First-principles data

* Cd₃HgZn₂Se₆ (Cm): HSE06 calculated energy band gap 1.30 eV
* WOCl₄ (P1̄): HSE06+D3(BJ) calculated energy band gap 2.95 eV
* B20 RuGe (P213), -1% uniaxial strain along [111]: HSE06 (remark: doubtful) calculated energy band gap 0.55 eV; vs measured: unstrained RuGe (B20 cubic, P213): band gap 0.15 eV (ceramic, electrical resistivity)
* SrBe₂P₂ (P3̄m1): HSE06 calculated energy band gap 1.28 eV
* TiMoZnAl (Pmmm): HSE06 calculated energy band gap 0.00 eV
* NiRu (P4/mmm): PBEsol calculated energy band gap 0.00 eV
* Na₂PbGeCl₆ (R3): EV93 calculated energy band gap 4.02 eV
* Cs₂PdTe₂ (Immm): HSE06 calculated energy band gap 1.30 eV
* AuCuGa₂Te₂Se₂ (C2): SOGGA calculated energy band gap 0.00 eV
* SrCaSb (I4/mmm), at 8 GPa: WC calculated energy band gap 0.00 eV
* ordered Ge₀.₂₅Si₀.₇₅ (P3m1), +2.4% biaxial strain in the (0001) plane: HSE06 calculated energy band gap 0.93 eV
* ordered Ga₀.₅Al₀.₅BN₂ (Cm): PBEsol calculated energy band gap 3.74 eV
* VAg3 (Pm-3m), on the lattice of VPd3: r²SCAN calculated energy band gap 0.00 eV
* SnGeSi₄ (I4̄m2), -2.25% biaxial strain in the (001) plane, other dimensions held: r2SCAN0 calculated energy band gap 1.45 eV
* ordered PbS₀.₄Se₀.₄Te₀.₂ (R3m): B3LYP+SOC calculated energy band gap 0.49 eV
* Sc₃GaAl₃Ge₂ (P6̄2m): AM05 calculated energy band gap 0.00 eV
* LiPr₂Se₃H (Immm): HSE06 (remark: doubtful) calculated energy band gap 0.97 eV
* L12 TaIr₃ (Pm3̄m), at 6 GPa: HISS calculated energy band gap 0.00 eV
* 3R β-CuCNS (R3m): GW (G0W0@HSE06) calculated energy band gap 3.73 eV; vs measured: optical gap 3.6 eV (β, p-type, absorption edge at 345 nm, diffuse reflectance)
* In₃SbTe₂ (Immm), at 1.5 GPa: HISS+SOC calculated energy band gap 0.00 eV
* Ru₂Si (Fm3̄m), at 12 GPa: r²SCAN calculated energy band gap 0.00 eV
* MgCd2Zn4O7 (Cm), +0.5% biaxial strain in the (001) plane: r2SCAN+SOC calculated energy band gap 1.21 eV
* SrS₂ (I4/mcm): GLLB-SC calculated energy band gap 2.66 eV; vs measured: SrS2 (C2/c): band gap 2.47 eV (nanostructure, diffuse reflectance)
* AuScS₂ (R3̄m): PBEsol calculated energy band gap 0.89 eV